Calculated properties

Compound  Space group  Case  Method  Average volume per atom [Å³/atom]  lab value
Ag3Cu3P2S8  P1  -  r²SCAN+rVV10  19  -
intermetallic K₃Pt₄Pb₄  I4̄3m  -  DFT (r2SCAN)  27  -
W₅N₆ (tungsten nitride)  P6₃/mcm  -  hybrid DFT (HSE06)  10  -
intermetallic Zr₂AgCd  P4mm  -  DFT (r2SCAN)  21  -
EuIrSi₃ (europium iridium silicide)  I4mm  -  DFT (r2SCAN)  18  -
CuGeO₃  R3̄  -  r²SCAN+U  17  CuGeO3 (Pmma): volume 11.98 Å³/atom (diffraction)
Zr2CAs  P63/mmc  -  r²SCAN+rVV10  16  -
BaPtSb (barium platinum antimonide)  P6̄m2  -  DFT (r2SCAN)  30  -
Zr₅Sn₃O (zirconium tin oxide)  P6₃/mcm  no spin  DFT (r2SCAN)  20  -
Y4CoGe8  Cm  -  DFT (r2SCAN)  20  -
intermetallic ThPt₂  I4/mmm  -  DFT (r2SCAN)  21  -
Zr₈ON₄  P4̄m2  -  DFT (r2SCAN)  15  -